Calculated properties

Compound & Space group & System & Method & Remark & Result & experiment \\
\hline
reidite (ZrSiO4) & I41/a & - & hybrid DFT (HSE06) & - & formation energy -3.2 eV/atom & ZrSiO4 (phase not stated): formation enthalpy = -2023.8 kJ/mol (298 K) \\
AlWSiON₃ & P3m1, trigonal & - & DFT (r2SCAN) & - & net magnetic moment 0.0 μB/atom & - \\
Pb₄Bi₃ & P6₃/m, hexagonal & (202̄1) slab & r2SCAN+rVV10 & perhaps lowered by a distortion & surface energy 0.5 J/m2 & - \\
lanthanum scandate & I4/mcm, tetragonal & - & hybrid DFT (HSE06) & - & theoretical band gap 4.7 eV & LaScO3 (Pnma): band gap = 6.0 eV (onset of optical conductivity) \\
palladium monotelluride & R3m, rhombohedral & (112̄0) slab & DFT (r2SCAN) & - & surface energy 0.4 J/m2 & - \\
Zn₃Be₂S₅ & Cm, monoclinic & - & hybrid DFT (HSE06) & - & formation energy -1.0 eV/atom & - \\
RbLi₂I₂Br & Imm2, orthorhombic & - & r2SCAN, at 0 K, by one route & - & spontaneous polarisation 23.4 μC/cm² & - \\
aluminum nitride & - & temperature: 300 & hybrid DFT (HSE06) & - & lattice thermal conductivity in its best direction at 300 K by the Boltzmann equation in HSE06 343.60 W/(m K); mean lattice thermal conductivity with one isotope of each element at 300 K by the Boltzmann equation in HSE06 333.45 W/(m K); share of the heat-carrying phonons' scattering that is by four-phonon collisions at 300 K by the Boltzmann equation in HSE06 2.0 %; free path beyond which half of the heat is carried at 300 K by the Boltzmann equation in HSE06 260.2 nm; lattice thermal conductivity along a at 300 K by the Boltzmann equation in HSE06 343.60 W/(m K); lattice thermal conductivity along b at 300 K by the Boltzmann equation in HSE06 343.60 W/(m K) & thermal conductivity = 285 W/(m K) (295 K) \\
Sc2Ni2SnTe & P-4m2 & (112) surface, no spin & r2SCAN+rVV10 & - & work function 3.9 eV & - \\
Ti7MnFe16Si8 & Fm-3m & - & DFT (r2SCAN) & - & net magnetic moment 0.1 μB/atom & - \\
Mg2Al3Si5 & P4/mmm & - & DFT (r2SCAN) & - & formation energy 0.3 eV/atom & - \\
KBa₃O₂ & Cmcm, orthorhombic & - & DFT (r2SCAN) & the magnetic order is undecided & net magnetic moment 0.1 μB/atom & - \\
Ca₂(O₂)F₂ & C2/m, monoclinic & - & r2SCAN+rVV10 & - & density 3.22 g/cm³; energy above competing phases 7 meV/atom; cohesive energy 5.23 eV/atom & - \\
Ca₂AgO₃ & P1̄, triclinic & gap: HSE06, wavelength: 589, thickness: 30 & r2SCAN with independent particles and HSE06's gap, where absorption reaches 1 per μm & by direct transitions alone, 0.07 eV above the indirect gap & photon energy at which absorption reaches 1 per μm 1.91 eV & - \\
GdFeNi2 & P63/mmc & - & DFT (r2SCAN) & - & bulk modulus 125 GPa & - \\
Ac₂O₂S & P3̄m1, trigonal & - & DFT (r2SCAN) & - & shear modulus 48 GPa; Young's modulus 122 GPa & - \\